Benchmark for PtS2 (P-3m1)

Density: measured: 7.83 g/cm³; 7.66 g/cm³ (298 K); 7.85 g/cm³ (300 K) | calculated: PBE+D3(BJ) 8.315 g/cm³; HSE06+D3 8.42 g/cm³; vdW-DF-cx 8.17 g/cm³
Band gap: measured: 0.95 eV (layer-type structure); 0.7 eV (powder, quoted from Hulliger) | calculated: rVV10 0.00 eV; rev-vdW-DF2 0.30 eV; LDA (VWN) 0.00 eV; DFT (LDA) 0.00 eV; vdW-DF-cx 0.07 eV; DFT-HSE06 0.58 eV; optB88-vdW 0.34 eV; HSE06 with spin-orbit coupling 0.65 eV; DFT-PBE 0.00 eV; HSE06+D3 0.70 eV; DFT-PBEsol 0.00 eV; PBE+D3(BJ) 0.00 eV; PW91 0.00 eV; MS2 0.15 eV
Lattice constant a: measured: 3.537 Å (CdI2 type) | calculated: PBE+D3(BJ) 3.579 Å